Computed values

According to PBE+D3(BJ), SnMoS4 (No. 187) (+3% uniaxial strain along [0001]) has a unit cell dimension a of 3.364 angstrom, a c lattice constant of 12.24 angstrom, a mass density of 4.748 g cm⁻³, a mean nearest-neighbor separation of 2.501 angstrom, a smallest first-neighbour distance of molybdenum of 2.456 angstrom and a longest Mo bond length in the first coordination shell of 2.456 angstrom.
According to PBE+U, SrMgMnF6 (No. 163) has a unit cell dimension a of 5.471 angstrom and a c lattice constant of 10.41 angstrom.
According to PBE, ordered Sn0.5Ge0.5 (No. 166) has a unit cell dimension a of 4.392 angstrom, a c lattice constant of 21.83 angstrom, a mass density of 5.229 g cm⁻³, a mean nearest-neighbor separation of 2.662 angstrom and a minimum pair distance r_min around Sn sites of 2.690 angstrom.
According to PBE, HfMoN2 (No. 164) (-3% biaxial strain in the (0001) plane) has a unit cell dimension a of 2.873 angstrom, a c lattice constant of 5.885 angstrom, a mass density of 11.94 g cm⁻³, a mean nearest-neighbor separation of 2.199 angstrom, a smallest first-neighbour distance of nitrogen of 2.181 angstrom and a longest N bond length in the first coordination shell of 2.254 angstrom.
According to PBEsol, TaRuO4 (No. 14) (+1.2% uniaxial strain along [001]) has a unit cell dimension a of 4.912 angstrom, a lattice parameter b of 4.910 angstrom, a c lattice constant of 5.024 angstrom, a mass density of 9.486 g cm⁻³, a mean nearest-neighbor separation of 2.012 angstrom and a smallest first-neighbour distance of tantalum of 2.012 angstrom.
At the PBEsol level, ordered Al2.5In0.5N2As (No. 8) (-1.2% uniaxial strain along [001]) shows a unit cell dimension a of 12.85 angstrom, a lattice parameter b of 3.457 angstrom, a c lattice constant of 8.109 angstrom, a mass density of 4.322 g cm⁻³, a mean nearest-neighbor separation of 2.025 angstrom and a smallest first-neighbour distance of indium of 2.132 angstrom.
According to LDA, Pt6Ge2Si (No. 189) (+2% uniaxial strain along [1-100]) has a unit cell dimension a of 6.673 angstrom, a c lattice constant of 3.490 angstrom, a mass density of 16.82 g cm⁻³, a mean nearest-neighbor separation of 2.459 angstrom, a smallest first-neighbour distance of germanium of 2.427 angstrom and a longest Ge bond length in the first coordination shell of 2.742 angstrom.
According to r²SCAN, InGaNAs (P3m1) (-0.5% biaxial strain in the (11-20) plane) has a unit cell dimension a of 3.756 angstrom, a c lattice constant of 6.149 angstrom, a mass density of 6.018 g cm⁻³, a mean nearest-neighbor separation of 2.132 angstrom, a smallest first-neighbour distance of arsenic of 2.377 angstrom and a longest As bond length in the first coordination shell of 2.632 angstrom.
At the PBE level, Cs2NaAuCl6 (No. 139) (+2.4% biaxial strain in the (110) plane) shows a unit cell dimension a of 7.465 angstrom, a c lattice constant of 12.20 angstrom, a mass density of 3.413 g cm⁻³, a mean nearest-neighbor separation of 2.706 angstrom, a smallest first-neighbour distance of chlorine of 2.331 angstrom and a longest Cl bond length in the first coordination shell of 2.626 angstrom.
According to PBE, NaBiH6 (No. 148) (-0.75% biaxial strain in the (0001) plane) (remark: doubtful) has a unit cell dimension a of 5.047 angstrom and a c lattice constant of 15.01 angstrom.
At the r²SCAN level, Cu2TlTe2 (No. 139) shows a unit cell dimension a of 4.019 angstrom, a c lattice constant of 15.49 angstrom, a mass density of 7.787 g cm⁻³ and a mean nearest-neighbor separation of 2.811 angstrom. Experiment gives it c = 15.21 Å (single crystal, single-crystal X-ray diffraction).
At the PBEsol level, CdSbAlS4 (No. 82) (at 6 GPa) shows a unit cell dimension a of 5.336 angstrom, a c lattice constant of 10.34 angstrom, a mass density of 4.394 g cm⁻³, a mean nearest-neighbor separation of 2.326 angstrom, a smallest first-neighbour distance of sulfur of 2.236 angstrom and a longest S bond length in the first coordination shell of 2.612 angstrom.